First-principles data

When BAl3P3As (#6) is calculated with LDA, the energy of formation is -0.36 eV per atom.

When CdZnSe2 (#160) (-1% isotropic strain within the (0001) plane) is calculated with PBEsol, the volume is 24.9 Å³ per atom.

We ran HSE06 on wurtzite ZnO (#186) (+1.2% isotropic strain within the (10-10) plane) (remark: without LO-TO splitting) and found that its top optical phonon is 542 cm⁻¹. As measured, unstrained ZnO (P63mc) has a highest zone-centre phonon of 551.7 cm⁻¹ (single crystal, 10 K, inelastic neutron scattering).

When SnHg3Se2Te2 (#42) is calculated with MACE-MPA-0 (machine-learned potential), the shear modulus (Hill average) is 5.13 GPa, the Young's modulus (Hill average) is 13.86 GPa, the Poisson's ratio (Hill average) is 0.352, the longitudinal speed of sound in a polycrystal is 1.635 km/s, the transverse speed of sound in a polycrystal is 0.782 km/s and the elastic Debye temperature is 86.15 K.

When AgF2 (#14) (biaxially strained by +1% in the (001) plane, cell otherwise fixed) is calculated with TASK, the density of states within about 0.2 eV of the Fermi level is 0.403 states/eV per atom.

When TaMn4Pt (#216) is calculated with r²SCAN, the density is 13.34 g/cm³, the mean distance to the nearest neighbour is 2.440 Å, the lattice constant a is 6.670 Å and the mean distance from the Pt site to its 16 nearest neighbours is 2.790 Å.

We ran PBEsol on La2GeMoO8 (#82) (biaxially strained by +2.4% in the (001) plane, cell otherwise fixed) and found that its energy relative to the unstrained cell is 14.34 meV/atom and its mean in-plane stress, positive in tension is 6.721 GPa.

When Cs2Au2TeSe5 (C2) is calculated with PET-OMat-S (machine-learned potential), the volume is 35.6 Å³ per atom.

When CuPd2In (#225) (constrained to the HfPd2In lattice) is calculated with optB88-vdW, the lowest optical phonon at the zone centre (negative if imaginary) is 78.00 cm⁻¹.

When Cd3ZnO4 (P-43m) is calculated with r²SCAN, the lowest optical phonon at the zone centre (negative if imaginary) is 75.02 cm⁻¹, the mean lattice thermal conductivity at 300 K is 10.36 W/(m K) and the mean lattice thermal conductivity at 300 K with a single isotope of each element is 10.72 W/(m K).

We ran GFN1-xTB (tight binding) on AgCu2I4 (I-4) and found that its lowest optical phonon at the zone centre (negative if imaginary) is 44.64 cm⁻¹.

When Zn2AlBiO6 (#146) is calculated with MACE-MPA-0 (machine-learned potential), the shear modulus (Hill average) is 38.13 GPa, the Young's modulus (Hill average) is 105.3 GPa, the elastic constant C11 is 273.6 GPa, the elastic constant C12 is 127.1 GPa, the elastic constant C13 is 85.95 GPa and the elastic constant C33 is 203.6 GPa.

We ran PBEsol on Gd3Rb2TlS6 (#12) and found that its volume is 26.5 Å³ per atom.

We ran SevenNet-0 (machine-learned potential) on Ca5Sb2OTe (#123) (remark: without LO-TO splitting) and found that its top optical phonon is 245 cm⁻¹.

When Cu2HgGeTeSSe2 (#1) is calculated with HISS (remark: doubtful), the theoretical smallest direct gap is 1.060 eV.

We ran PBEsol on Mg2PtPd (#123) and found that its elastic constant C13 is 105.3 GPa, its elastic constant C33 is 140.4 GPa, its elastic constant C44 is 79.42 GPa, its Drude plasma energy (mean over directions) is 6.864 eV, its Drude plasma energy (in the basal plane) is 6.299 eV and its Drude plasma energy (along c) is 7.874 eV.